{"compound": "C3 Ca1 Cd2 N6", "space_group": "C2/m", "method": "r²SCAN", "remark": "doubtful: it includes the strain energy of another functional's geometry", "CaCN2–CdCN2 mixing energy (R-3m endmembers as reference) [meV per atom]": -0.072}
{"compound": "Al1 Ga1 O3", "space_group": "Cm", "method": "MACE-MPA-0+D3(BJ) (machine-learned potential)", "formation energy per atom [eV atom⁻¹]": -2.6}
{"compound": "Al1 Ga1 Sb2(010) surface", "space_group": "Cm", "system": "slab thickness = 6.6 Å", "method": "HSE06@PBE", "theoretical energy gap [eV]": 0.6}
{"compound": "Cd3 Pr1", "space_group": "Fm-3m", "method": "GGA-PBE", "remark": "not the ground state", "formation energy per atom [eV atom⁻¹]": -0.3, "measured": "formation enthalpy -155.2 kJ/mol (298 K, solution calorimetry in liquid Sn)"}
{"compound": "Ga1 Pt1", "system": "(110)-oriented film, t ≈ 10 Å, outermost Ga atoms replaced with Al", "method": "GGA-PBE", "N(E) within ~0.2 eV of EF [states/eV per atom]": 0.376}
{"compound": "Co1 Cu2(11-20) surface", "space_group": "P-3m1", "system": "slab thickness = 5.0 Å", "method": "GGA-PBEsol", "work function Φ [eV]": 4.5}
{"compound": "W2Se3S", "system": "As substituting for S in a sheet, 25% As", "method": "LDA", "remark": "doubtful", "work function Φ [eV]": 5.4}
{"compound": "Ag2 As1 Cl1 Tl2(100) surface", "space_group": "Pmn2_1", "system": "slab thickness = 9.2 Å", "method": "GGA-PBE", "nearest-neighbor distance averaged over all atoms [Å]": 2.681, "vertical distance between the film's topmost and bottommost nuclei [Å]": 7.935, "minimum distance between any two atoms [Å]": 2.438}
{"compound": "Sb2 Ta1", "space_group": "C2/m", "method": "GGA-PBEsol", "theoretical energy gap [eV]": 0.0, "measured": "band gap 0 eV (a metal, no gap)"}
{"compound": "Hf2 S2 Se1 Te1", "space_group": "P3m1", "method": "r2SCAN+rVV10", "remark": "doubtful: it includes the strain energy of another functional's geometry", "formation energy per atom [eV atom⁻¹]": -1.6}
{"compound": "ScInN2", "space_group": "C2/m", "system": "(100) surface, 13.7 Å film", "method": "GGA-PBE", "electron affinity (EA) [eV]": 2.6}
{"compound": "Mo1 N2 Nb1", "space_group": "P3m1", "method": "PET-OMat-S (machine-learned potential)", "G_Hill [GPa]": 207.1, "Young's modulus (Voigt–Reuss–Hill average) [GPa]": 513.3, "single-crystal elastic constant C11 [GPa]": 560.6, "single-crystal elastic constant C12 [GPa]": 202.3, "single-crystal elastic constant C13 [GPa]": 181.6, "single-crystal elastic constant C33 [GPa]": 715.9}
{"compound": "B2 Co1 Ni1", "space_group": "P2_1/m", "method": "GGA-PBE", "N(E) within ~0.2 eV of EF [states/eV per atom]": 0.470}
{"compound": "Ga4 S1 Se3", "space_group": "P3m1", "system": "zinc dopant on a gallium site (Zn_Ga) (site 2 of 4), 6.25% Zn-doped, under +2% (0001) epitaxial strain", "method": "PBE+D3(BJ)", "theoretical largest energy gap near the Fermi level [eV]": 0.412, "theoretical occupied-unoccupied gap [eV]": 0.000}
{"compound": "diamond cubic Si", "space_group": "Fd-3m", "system": "neutral Si interstitial, 32-atom cell, from the pure elements", "method": "LDA", "defect formation energy [eV]": 3.4}
{"compound": "Hf1 N2 Zr1", "space_group": "P-6m2", "system": "sodium dopant on a hafnium site (Na_Hf), 25% Na-doped", "method": "GGA-PBE", "lattice constant a [Å]": 3.179, "c-axis length [Å]": 5.485, "average distance from the dopant site to its 6 nearest neighbors [Å]": 2.374, "relative change in volume per atom [%]": 0.707}
{"compound": "C6 Si5 Sn1", "space_group": "Cm", "method": "MACE-MPA-0 (machine-learned potential)", "formation energy per atom [eV atom⁻¹]": 0.0}
{"compound": "delta-WN(11-20) surface", "system": "slab thickness = 8.5 Å", "method": "PET-MAD-S 1.6 (machine-learned potential)", "surface energy σ [J/m2]": 1.9}
{"compound": "ZrPCl", "space_group": "P3m1", "system": "Se substituting for Cl, under +2.4% of biaxial strain in the (0001) plane, 1 in 9", "method": "LDA", "remark": "doubtful: it includes the strain energy of another functional's geometry", "substitution energy E_sub [eV]": 1.7}
{"compound": "KF", "space_group": "Fm-3m", "system": "(110) surface, 15.0 Å film", "method": "r2SCAN+D3(BJ)-ATM", "electron affinity (EA) [eV]": 0.4}
{"compound": "RuCuAl4", "space_group": "P4/mmm", "method": "SevenNet-0 (machine-learned potential)", "mean atomic volume [A^3/atom]": 17}
{"compound": "Sb4S5Se", "space_group": "Cm", "method": "PBE+D3(BJ)", "average layer-to-layer distance [Å]": 9.120}
{"compound": "Co1 Si1 V1(010) surface", "space_group": "Pnma", "system": "slab thickness = 3.5 Å", "method": "GGA-PBEsol", "remark": "doubtful", "N(E) within ~0.2 eV of EF [states/eV per atom]": 0.824}
{"compound": "O13 Pb4 Ru4", "space_group": "I-4m2", "method": "RPBE", "N(E) within ~0.4 eV of EF [states/eV per atom]": 0.542}